{"formula": "GaAl4N5", "sg": "I4/m", "xc": "DFT (PBEsol)", "volume [Å³ per atom]": 8.5}
{"formula": "Cu2YLaSi2", "sg": "P-3m1", "xc": "r2SCAN+D3(BJ)-ATM", "volume [Å³ per atom]": 19.7}
{"formula": "CuAg3V4O12", "sg": "Immm", "xc": "DFT (PBEsol)", "volume [Å³ per atom]": 10.0}
{"formula": "Y4BiTe3", "sg": "I4/mmm", "xc": "MACE-MPA-0 (machine-learned potential)", "volume [Å³ per atom]": 30.1}
{"formula": "Zn2LaSrSi2", "sg": "P-3m1", "xc": "DFT (PBEsol)", "volume [Å³ per atom]": 22.4}
{"formula": "Ta2NbTi5C6", "sg": "Amm2", "xc": "HSE06 hybrid DFT", "volume [Å³ per atom]": 11.6}
{"formula": "In3CuAg4", "sg": "P3m1", "xc": "r2SCAN meta-GGA", "volume [Å³ per atom]": 19.0}
{"formula": "Li2Al2Se3S", "sg": "C2", "xc": "r2SCAN meta-GGA", "volume [Å³ per atom]": 22.2}
{"formula": "ordered Cu2ZnSnSe1.5S0.5Te2", "sg": "Cm", "xc": "PET-MAD-S 1.6 (machine-learned potential)", "volume [Å³ per atom]": 25.4}
{"formula": "ordered Hg0.2Zn0.8Te", "sg": "R3m", "xc": "Stillinger-Weber (force field)", "volume [Å³ per atom]": 29.4}
{"formula": "Sn2FeCrCu4S8", "sg": "I-4m2", "xc": "r2SCAN meta-GGA", "volume [Å³ per atom]": 19.9}
{"formula": "Ru3Zr2Hf", "sg": "P-3m1", "xc": "r2SCAN meta-GGA", "volume [Å³ per atom]": 17.1}
{"formula": "HgPbS2", "sg": "P3m1", "xc": "r2SCAN meta-GGA", "volume [Å³ per atom]": 26.9}
{"formula": "SnTi2N", "sg": "P63/mmc", "xc": "r2SCAN meta-GGA", "volume [Å³ per atom]": 14.5}
{"formula": "Au2BaP4", "sg": "Fddd", "xc": "MACE-MPA-0 (machine-learned potential)", "volume [Å³ per atom]": 23.6, "experiment": "volume = 22.54 Å³/atom (293 K, diffraction)"}
{"formula": "Y3Pd2", "sg": "P4/mbm", "xc": "r2SCAN meta-GGA", "volume [Å³ per atom]": 24.1}
{"formula": "chalcopyrite GaCuS2", "sg": "I-42d", "xc": "r2SCAN meta-GGA", "volume [Å³ per atom]": 18.6, "experiment": "volume = 18.75 Å³/atom (diffraction)"}
{"formula": "Au2Ag2Ga", "sg": "C2/c", "xc": "PET-MAD-S 1.6 (machine-learned potential)", "volume [Å³ per atom]": 17.3}
{"formula": "VRu2Zn", "sg": "Immm", "xc": "r2SCAN meta-GGA", "volume [Å³ per atom]": 13.2}
{"formula": "VSr2N3", "sg": "C2/c", "xc": "PET-OMAD-S (machine-learned potential)", "volume [Å³ per atom]": 15.6}
{"formula": "Zr2Ga", "sg": "I4/mcm", "xc": "DFT (PBEsol)", "volume [Å³ per atom]": 19.7, "experiment": "volume = 20.39 Å³/atom (diffraction)"}
{"formula": "AgScSrSSe2", "sg": "Cmcm", "xc": "PET-OMat-S (machine-learned potential)", "volume [Å³ per atom]": 23.3}
{"formula": "Zr5FePt2", "sg": "Pbam", "xc": "r2SCAN meta-GGA", "volume [Å³ per atom]": 19.8}
{"formula": "GaInTe3", "sg": "Cc", "xc": "PET-OMat-S+D3(BJ) (machine-learned potential)", "volume [Å³ per atom]": 33.0}
{"formula": "YRh3P", "sg": "I4mm", "xc": "PET-OMAD-S (machine-learned potential)", "volume [Å³ per atom]": 16.0}
{"formula": "Pd3Cu2O8", "sg": "Imm2", "xc": "DFT (PBEsol)", "volume [Å³ per atom]": 11.3}
{"formula": "ordered InSe0.5S0.5", "sg": "P1", "xc": "rev-vdW-DF2", "volume [Å³ per atom]": 25.3}
{"formula": "Ni7Rh3", "sg": "C2/m", "xc": "DFT (PBEsol)", "volume [Å³ per atom]": 11.5}
{"formula": "AuAg3Pd4V4", "sg": "C2", "xc": "DFT (PBEsol)", "remark": "doubtful", "volume [Å³ per atom]": 14.6}
{"formula": "Ti2Si3Ge", "sg": "C2", "xc": "r2SCAN meta-GGA", "volume [Å³ per atom]": 14.4}
{"formula": "AlTlAgCuS4", "sg": "I-4", "xc": "OFR2", "volume [Å³ per atom]": 21.4}
{"formula": "RuC2", "sg": "Pmmn", "xc": "HSE06 hybrid DFT", "volume [Å³ per atom]": 8.7}